Calculated properties

* cubic In2 Zn1 (Fm3̄m): PBEsol (remark: doubtful) electron-phonon coupling constant λ 0.548
* NbAs2 (C2/m): rev-vdW-DF2 volume 18.5 A^3/atom [measured: volume 18.01 Å³/atom (295 K, diffraction)]